Computed values

Compound  Symmetry  Case  experimental value  Functional  Remark  Result
Mg4HfSnO8  P2/m  -  -  LDA+U  -  electron effective mass 0.39 m_e
Mn2AlB2 MAB phase  Cmmm  -  -  r2SCAN  -  magnetic moment 0.2 μB/atom
Ti4Co7Ge6  Im-3m  at p = 1.5 GPa  -  r2SCAN  -  volume 13 Å³/atom
MoO3-II  P2_1/m  +1% uniaxial deformation along [010]  MoO3 (P21/m): a = 3.954, b = 3.687, c = 7.095 Å (on the paper's own axes); unstrained MoO3 (molybdite, orthorhombic, Pnma): density = 4.692 g/cm³ (294 K)  rev-vdW-DF2  -  lattice constant a 3.893 Å; lattice constant b 3.740 Å; lattice constant c 7.213 Å; density 4.682 g/cm³; mean distance to the nearest neighbour 1.773 Å; shortest distance from Mo to its first shell of neighbours 1.684 Å
RuCoNi2Al4  R-3m  biaxial ε∥ = +0.8%, (0001) plane  -  revPBE  -  magnetic moment 0.2 μB/atom
Gd2Ni5B4  C2/m  -  -  PBE+U  -  formation energy -0.5 eV/atom
SiGe  P63/mmc  -  -  MACE-MPA-0 (machine-learned potential)  -  volume 18 Å³/atom
Cs2AgSbCl6 double perovskite  Fm-3m  +2% equibiaxial strain in (110), other strain components zero  -  LDA  doubtful  electron effective mass 0.34 m_e
Cr3GeC  Cmcm  -  -  PBE  -  largest spin moment on one atom 1.350 μB
Be2YNbSi2  P-3m1  +1% biaxial strain in the (0001) plane  -  PBE  -  density of states within about 0.2 eV of the Fermi level 0.209 states/eV per atom
Fe5Ni  Cmmm  +1.5% equibiaxial strain in (001), other strain components zero  -  PBE  -  density of states within about 0.2 eV of the Fermi level 0.802 states/eV per atom; spin polarisation near the Fermi level -58.22 %; largest spin moment on one atom 2.690 μB; energy relative to the unstrained cell 6.172 meV/atom; mean in-plane stress, positive in tension 5.841 GPa
CoNiRu  Imm2  -  -  PBEsol  -  density 10.78 g/cm³; mean distance to the nearest neighbour 2.479 Å; lattice constant a 2.554 Å; lattice constant b 3.529 Å; lattice constant c 7.472 Å; mean distance from the Ru site to its 12 nearest neighbours 2.513 Å
Al2PAs  P3m1  -2% uniaxial deformation along [0001]  -  PBEsol  -  energy relative to the unstrained cell 4.094 meV/atom; uniaxial stress, positive in tension -2.915 GPa
CdHgI4  C2/m  -  -  GLLB-SC  doubtful  hole mass (harmonic mean over directions) 0.801 m_e
Ga2PAs  P3m1  -  -  PBE  without LO-TO splitting  highest zone-center phonon 336 cm-1
Pb2SSe  P4/nmm  -  PbS0.5Se0.5 (alloy, Fm-3m): band gap = 0.33 eV (300 K)  HSE06  -  calculated band gap 0.8 eV
GeBi3SbSe7  P3m1  -  -  rVV10  -  volume 29 Å³/atom
K2PtH6  Fm-3m  -  -  vdW-DF  -  bulk modulus 17 GPa
W2ZrC3  P-3m1  -  -  LAK  -  density of states within about 0.2 eV of the Fermi level 0.431 states/eV per atom
Ge2TeSe  -  two-dimensional (2D) nanosheet, +2% uniaxial strain along the shortest lattice vector  -  LDA  -  hole mass (harmonic mean over directions) 0.311 m_e
SrTi2SnO6  P4/mmm  -  -  PBEsol  -  bulk modulus 189 GPa
HfZrSn2Se8  C2  biaxial ε∥ = -1%, (010) plane  -  r2SCAN  -  electron effective mass 0.59 m_e
GeSiO4  C222_1  +1% uniaxial deformation along [001]  -  PBEsol  -  electron effective mass 0.52 m_e
Nb2O5  P2/m  -3% strain along the [010] axis, no transverse cell relaxation  Nb2O5 (α): electron mass = 4 m_e (oxygen-deficient, n-type, Seebeck effect)  r2SCAN  doubtful  electron effective mass 0.75 m_e
BaLuAl4Ge4  P2/m  -  -  r2SCAN  -  density of states within about 0.2 eV of the Fermi level 0.212 states/eV per atom
PbCd2Se3  P-3m1  -  -  PBE  without LO-TO splitting  highest zone-center phonon 152 cm-1
In2Al4NSb5  P3m1  -  -  PET-OMAD-S (machine-learned potential)  -  volume 27 Å³/atom
Sn3GeO8  Immm  +0.75% shear strain between [010] and [100]  -  PET-OMat-S (machine-learned potential)  -  energy relative to the unstrained cell 0.223 meV/atom; shear stress 0.791 GPa
Zn4SeS3  P-43m  -  -  WC  -  calculated smallest direct gap 1.761 eV
Nb2TiVO8  Cm  biaxial ε∥ = -2.4%, (001) plane  -  HSE06  -  calculated band gap 0.0 eV
InGaSSe  -  two-dimensional (2D) nanosheet  -  BLYP  -  calculated band gap 1.0 eV
RuAuGe2  Pmn2_1  -  -  PET-OMat-S (machine-learned potential)  -  formation energy -0.1 eV/atom